DFT results

rev-vdW-DF2 run on GeP (space group P3̄m1), nanosheet, 2 layers finished: electron affinity = 4.77 eV
HSE06 hybrid DFT run on Ge₇S₂Se₃Te₂ (space group Cm), Te-site As (site 2 of 2), 1 in 6 finished: calculated widest gap near the Fermi level = 0.206 eV, calculated gap between filled and empty levels = 0.000 eV
r2SCAN-L run on ZrNbW2N4 (space group P-6m2), neutral W-on-Nb antisite, 32-atom cell, from the pure elements (remark: doubtful: it includes the strain energy of another functional's geometry) finished: formation energy = 2.55 eV
r2SCAN+SOC run on U3Si (space group I4/mcm) (remark: doubtful: it includes the strain energy of another functional's geometry) finished: formation energy = -0.26 eV per atom; vs experiment: formation enthalpy -105 kJ/mol, or -0.271 eV per atom (at 298 K, by calorimetry)
MVS run on Ti2WRh (space group P4/mmm), (110) surface, 8.7 Å film finished: density of states within about 0.2 eV of the Fermi level = 0.964 states/eV per atom
r2SCAN meta-GGA run on Ta2GaC MAX phase (space group P63/mmc), Cr substituting for Ta, 1 in 16 finished: density of states within about 0.4 eV of the Fermi level = 0.373 states/eV per atom
vdW-DF-cx run on Ir₂Pt, (010) thin film, about 12 Å thick, with Co for the outermost Ir finished: magnetic moment = 0.33 μB per atom
r2SCAN meta-GGA run on LaYAl2 (space group P4/mmm), (110) surface, 20.6 Å film finished: mean distance to the nearest neighbour = 3.142 Å, distance between the film's outermost nuclei = 19.10 Å, shortest distance between two atoms = 3.083 Å
HSE06 hybrid DFT run on CsKAc₂Cl₈ (space group Imma) finished: density = 3.783 g/cm³, mean distance to the nearest neighbour = 3.035 Å, lattice constant a = 10.33 Å, lattice constant b = 10.46 Å, lattice constant c = 14.77 Å, mean distance from K to its 8 nearest neighbours = 3.303 Å
r2SCAN+D3(BJ) run on Rb2In2As2O (space group C2/m) finished: electron effective mass = 0.17 electron masses
rMS-RPBEl run on rocksalt USb, (001) facet, 9.1 Å film finished: magnetic moment = 1.35 μB per atom
HSE06 hybrid DFT run on YPd3Ga4 (space group P4/mmm) finished: density of states within about 0.4 eV of the Fermi level = 0.396 states/eV per atom